DFT results

* Zn4Hg4S4Te3Se (P3m1): r2SCAN meta-GGA (remark: doubtful: the gap is so narrow that the bands may be crossed or inverted) calculated band gap 0.13 eV
* SnSSe (Cm), sheet, 1 layer: HSE06@PBE calculated band gap 1.56 eV [experiment: SnSSe (alloy, P-3m1): band gap 1.59 eV (nanostructure, diffuse reflectance)]
* ReSSe (R3m): PBE+D3(BJ) calculated band gap 0.00 eV [experiment: ReSSe (alloy, P-1): optical gap 1.39 eV (exciton peak in optical absorption)]
* AlB2-type ZrB2 (P6/mmm), (11-20) surface, 4.7 Å film: DFT (PBEsol) calculated band gap 0.00 eV
* HfSn3S8 (P-3m1): rVV10 calculated band gap 0.42 eV
* orthorhombic hafnium nitride bromide (HfNBr) (No. 59), sheet, 2L: optB88-vdW calculated band gap 2.07 eV
* monoclinic In₅Ga₂AlP₈ (No. 6): optB88-vdW calculated band gap 0.84 eV
* In2O3 (Pbcn), (010) surface, 8.4 Å film: DFT (PBE) calculated band gap 0.30 eV [experiment: bulk In2O3 (Ia-3): band gap 2.6 eV (298 K, indirect)]